At the r²SCAN level, stibnite S3Sb2 (Pnma, No. 62) shows a formation enthalpy of -0.3 eV per atom. As measured, it has a formation enthalpy of -129.7 kJ/mol (powder, 298 K, direct synthesis calorimetry).
According to rev-vdW-DF2, EuMnO3 (Pnma, No. 62) has a formation enthalpy of -2.6 eV per atom.
At the HSE06 level, tetragonal spinel LiNbO4Zn shows a formation enthalpy of -2.3 eV per atom.
At the rVV10 level, D022 Al3Ta (I4/mmm, No. 139) shows a formation enthalpy of -0.3 eV per atom. In the lab, it shows a formation enthalpy of -95.3 kJ/mol (298 K, Knudsen effusion mass spectrometry).
According to vdW-DF2, defect chalcopyrite CdIn2Te4 (I-4) has a formation enthalpy of -0.4 eV per atom.
According to HSE06, marcasite FeTe2 (Pnnm, No. 58) has a formation enthalpy of 0.0 eV per atom. Experimentally, it has a formation enthalpy of -17.2 kcal/mol (298 K).
According to revPBE, CdMoO6Te (P-42_1m, No. 113) (remark: it relaxed far from the starting structure) has a formation enthalpy of -1.4 eV per atom.
According to vdW-DF-cx, LiH (Fm-3m) has a formation enthalpy of -0.4 eV per atom. As measured, LiH (Fm-3m) has a formation enthalpy of -21.67 kcal/mol (NaCl type).